Simulation summary

As measured, Bi4 Ge1 Te7 (P-3m1) has a formation enthalpy of -231.7 kJ/mol, or -0.2001 eV/atom (powder, 298 K, EMF of concentration cells).
Q: What does optB88-vdW give for Bi4 Ge1 Te7 [P-3m1] (remark: doubtful: it includes the strain energy of another functional's geometry)?
A: The formation enthalpy is -0.22 eV per atom.

Q: What does MACE-MPA-0 (machine-learned potential) give for ordered In₀.₇₅Ga₀.₂₅S [I-42m]?
A: The V/N is 26.1 Å³/atom.

Q: What does PBE give for Ge1 Sb2 Se4 [I-4m2] (at a pressure of 0.5 GPa)?
A: The lattice parameter along the a axis is 5.715 Å, the lattice constant c is 11.29 Å, the density is 5.694 g/cm³, the average nearest-neighbor distance ⟨dNN⟩ is 2.827 Å, the shortest bond length from Se to its first coordination sphere is 2.792 Å and the longest Se–neighbour distance in the first coordination sphere is 2.858 Å.

Q: What does r2SCAN give for titanium orthosilicate [Pmmm] (at a pressure of 5 GPa)?
A: The V/N is 9.0 Å³/atom.

Task: estimate the HSE06@PBE result for Ca2Mg2OF6 [Pmmn].
Answer: calculated lowest direct band-gap energy E_dir 6.478 eV

Task: estimate the PET-OMat-S (machine-learned potential) result for Zn5HgS6 [P3m1].
Answer: incompressibility 65 GPa

Task: estimate the vdW-DF-cx result for ordered Sc₀.₅Al₀.₅N [R-3m] (remark: doubtful: it includes the strain energy of another functional's geometry).
Answer: formation enthalpy -1.96 eV per atom

Q: What does optB88-vdW give for GeSi4C4Sn [P3m1]?
A: The D(E) averaged from about 0.2 eV below to about 0.2 eV above EF is 0.099 states/eV per atom.

Q: What does SevenNet-l3i5 (machine-learned potential) give for ordered IrNi₃Ge₀.₅Si₃.₅ [Pm] (remark: without LO-TO splitting)?
A: The maximum zone-center phonon frequency (no LO-TO splitting) is 401 1/cm.

Task: estimate the PBE result for L10 CuNi ([100] axis strained uniaxially by +2%).
Answer: total energy per atom referenced to zero strain 2.372 meV atom⁻¹ and stress along the uniaxial loading direction (positive for tension) 2.683 GPa

Task: estimate the HSE06@PBE result for F1 K3 Te1 [Pm-3m] ((001) biaxial strain, ε = +2.4%).
Answer: calculated lowest direct band-gap energy E_dir 3.117 eV

Q: What does BLYP give for Pd1 Pt1 Si1 [F-43m] ((001) biaxial strain, ε = -1.5%)?
A: The V/N is 16.7 Å³/atom.

Task: estimate the PBEsol result for Fe1 Mn1 Ni2 [I-4m2] ((001) biaxial strain, ε = +1.2%) (remark: not the ground state).
Answer: D(E) averaged from about 0.2 eV below to about 0.2 eV above EF 0.948 states/eV per atom, avg. Fermi velocity vF 2.339 10⁵ m/s, degree of spin polarisation around EF -19.39 %, max. atomic spin moment ms 3.074 Bohr magnetons, total energy per atom referenced to zero strain 2.074 meV atom⁻¹ and average of the two in-plane principal stresses (tension taken as positive) 2.413 GPa

Task: estimate the HSEsol result for ordered W₀.₅Mo₀.₅S₁.₅Se₀.₅ [P3m1] ((0001) biaxial strain, ε = +3%).
Answer: calculated band gap 0.97 eV

In experiments on unstrained AlN (wurtzite, P63mc), the static permittivity is 8.5 (approximate).
Task: estimate the PBEsol result for wurtzite aluminium nitride (ε_biax = +1% in the (0001) plane, all other strains zero).
Answer: total (electronic + ionic) dielectric constant 8.9

Q: What does PBEsol give for Hf1 O4 V1 [P2₁/c] ([010] axis strained uniaxially by -0.8%) (remark: doubtful: the average over energy may be far from the value at the Fermi level itself, and can even change the other way)?
A: The degree of spin polarisation around EF is 95.64 %.

Task: estimate the PBEsol result for scandium orthoniobate [Pmn2₁] (at the lattice parameters of YNbO₄) (remark: doubtful).
Answer: average electron effective mass 4.41 m0

Q: What does SCAN give for ZnCdO2 [P4/mmm]?
A: The V/N is 11.6 Å³/atom.

Task: estimate the rev-vdW-DF2 result for SnGeSe2 [Pmn21] (+1.2% biaxial strain in the (010) plane).
Answer: lattice parameter along the a axis 4.086 Å, lattice parameter b 11.26 Å, lattice constant c 4.499 Å, density 5.604 g/cm³, average nearest-neighbor distance ⟨dNN⟩ 2.682 Å and shortest bond length from Se to its first coordination sphere 2.579 Å

Task: estimate the PET-OMat-S (machine-learned potential) result for Ca1 Mn2 S3 [P-3m1].
Answer: min. optical phonon freq. at Γ (imag. as negative) 92.75 1/cm

Experimentally, unstrained B6P (R-3m) has a refractive index of 2.8 (at 589 nm, in the basal plane, 300 K).
Task: estimate the PBE result for boron subphosphide [R-3m] ([0001] axis strained uniaxially by -0.5%).
Answer: min. optical phonon freq. at Γ (imag. as negative) 328.6 1/cm, relative permittivity εr (electronic contribution, averaged over directions) 7.542, direction-averaged n(0) 2.746 and linear birefringence (e-ray index minus o-ray index) -0.005

Task: estimate the PBE result for Cu5 La2 Ni5 [Amm2] ((001) biaxial strain, ε = -4.5%).
Answer: longest Ni–neighbour distance in the first coordination sphere 3.164 Å and strain component in the direction normal to (001) 5.067 %

Task: estimate the r2SCAN result for NaCuSc2Te4 [P4/mmm].
Answer: V/N 25.7 Å³/atom

Q: What does BLYP give for Cd1 F3 Li1 [Pm-3m]?
A: The VRH shear modulus G is 13.86 GPa, the Young's modulus (Voigt–Reuss–Hill average) is 38.13 GPa, the elastic modulus C11 is 100.9 GPa, the elastic modulus C12 is 26.28 GPa and the elastic modulus C44 is 6.08 GPa.

Task: estimate the LDA result for Al2 O6 Sn1 Sr1 [P4/mmm] (at a pressure of 8 GPa).
Answer: lattice parameter along the a axis 3.659 Å, lattice constant c 7.195 Å, density 6.142 g/cm³, average nearest-neighbor distance ⟨dNN⟩ 1.954 Å and avg. NN distance at the Al site (6 neighbors) 1.824 Å

Q: What does PBE give for C6 Ge1 Si5 [P3m1]?
A: The formation enthalpy is -0.15 eV per atom.

In the lab, CuZn (Pm-3m) shows a volume of 12.77 Å³/atom (diffraction).
Task: estimate the PBE result for beta-brass (CuZn).
Answer: V/N 12.9 Å³/atom

Q: What does PBE give for ordered AlTa₀.₅Nb₀.₅O₄ [Cm]?
A: The directional harmonic mean hole mass ⟨1/mh*⟩⁻¹ is 2.815 m0.

Task: estimate the PBE result for ordered Ta₀.₅Nb₀.₅N [P-6] (remark: doubtful).
Answer: D(E) averaged from about 0.4 eV below to about 0.4 eV above EF 0.135 states/eV per atom

Task: estimate the PBE result for ordered In₀.₈Al₀.₂N [R3m].
Answer: V/N 15.0 Å³/atom

Experiment gives NbC (Fm-3m) a bulk modulus of 300 GPa (room-temperature experiment of Brown et al. 1966).
Task: estimate the LDA result for rock-salt columbium carbide [Fm-3m].
Answer: incompressibility 336 GPa

Experimentally, unstrained C (diamond, Fd-3m) has an electronic permittivity of 5.5 (table mostly at 300 K) and a refractive index of 2.42 (visible light). Experimentally, unstrained C (graphite, P63/mmc) has a size of the birefringence of 0.5 (single crystal).
Q: What does PBEsol give for C [Fd-3m] (+4.5% uniaxial strain along [001])?
A: The min. optical phonon freq. at Γ (imag. as negative) is 1233 1/cm, the relative permittivity εr (electronic contribution, averaged over directions) is 5.876, the direction-averaged n(0) is 2.424 and the linear birefringence (e-ray index minus o-ray index) is 0.115.